Computed values

GGA-PBE gives ordered SnS0.5Se0.5 in R-3m (R-3m site ordering, fraction of unlike pairs = 12%) a mean atomic volume of 26.7 A^3/atom. PBE+D3(BJ) predicts that Cd2SnZnO4 in Amm2 (external pressure of 6 GPa) has a mean atomic volume of 13.1 A^3/atom. CHGNet 0.3.0 (machine-learned potential) gives HgO in F-43m a mean atomic volume of 18.3 A^3/atom. When HgO (Imm2) is measured, the volume is 16.13 Å³/atom (diffraction). r2SCAN meta-GGA gives Zr2V3W4Mo in Cmm2 (uniaxial strain ∥ [010]: +3%) a mean atomic volume of 16.3 A^3/atom. GFN1-xTB (tight binding) predicts that ordered InAs0.25P0.75 in P-43m has a mean atomic volume of 26.9 A^3/atom. GFN1-xTB (tight binding) gives Ga5AlP4As2 in Cm (-1.5% (100) biaxial strain) a mean atomic volume of 22.3 A^3/atom. PET-MAD-S 1.6 (machine-learned potential) predicts that beta-LiPb in Pm-3m (uniaxial strain ∥ [110]: -2.4%) has a mean atomic volume of 22.1 A^3/atom. When unstrained LiPb (Pm-3m) is measured, the volume is 21.84 Å³/atom (diffraction). r2SCAN+SOC gives PbSnTe2 in P4/mmm a mean atomic volume of 33.6 A^3/atom. r2SCAN meta-GGA predicts that In2AlAs3 in Imm2 has a mean atomic volume of 26.4 A^3/atom. PET-MAD-S 1.6 (machine-learned potential) gives Ge7C in P3m1 (-0.8% (0001) biaxial strain) a mean atomic volume of 19.8 A^3/atom. GGA-PBE predicts that TiTa2IrCo8 in Cm (-1% (001) biaxial strain) has a mean atomic volume of 12.1 A^3/atom. PET-OMat-S (machine-learned potential) predicts that Mg2CdZnO4 in P4/mmm has a mean atomic volume of 11.1 A^3/atom. GGA-PBEsol gives hexagonal lutetium oxide (-0.75% (0001) biaxial strain) a mean atomic volume of 12.5 A^3/atom. In the lab, unstrained Lu2O3 (I213) shows a volume of 14.02 Å³/atom (diffraction). BLYP predicts that Ru4HfTaSi4 in P4/mmm has a mean atomic volume of 16.1 A^3/atom. GGA-PBE gives LaCeBr6 in P-6 (+3% uniaxial strain along [0001]) a mean atomic volume of 31.9 A^3/atom. PET-OMat-S (machine-learned potential) gives CsRbCd2F6 in Fm-3m a mean atomic volume of 18.6 A^3/atom. r2SCAN meta-GGA gives epsilon-HFeO2 a mean atomic volume of 8.4 A^3/atom. Measurements on it find a volume of 8.19 Å³/atom (diffraction). SevenNet-0 (machine-learned potential) predicts that GeSiCSn in P3m1 (external pressure of 8 GPa) (remark: doubtful: it relaxed to a cell whose proportions differ from the given one's by over 8%) has a mean atomic volume of 16.9 A^3/atom. GGA-PBEsol gives ferroelectric lithium tantalate (uniaxial strain ∥ [11-20]: -1%) a mean atomic volume of 10.5 A^3/atom. Measurements on unstrained LiTaO3 (R3c) find a volume of 10.56 Å³/atom (diffraction). WC gives Hf3MoNb2N6 in P-3m1 a mean atomic volume of 10.9 A^3/atom. MACE-MPA-0 (machine-learned potential) gives TiRuSi2 in Pmn2_1 a mean atomic volume of 13.9 A^3/atom. PET-MAD-S 1.6 (machine-learned potential) gives Zr2Nb6C3N5 in P3m1 (-1.5% (0001) biaxial strain) a mean atomic volume of 11.5 A^3/atom. GGA-PBEsol predicts that ordered Hg0.5Cd0.5Se in P3m1 has a mean atomic volume of 28.7 A^3/atom. SevenNet-l3i5 (machine-learned potential) gives Ni3Ga2Sn2 in Cm a mean atomic volume of 16.4 A^3/atom.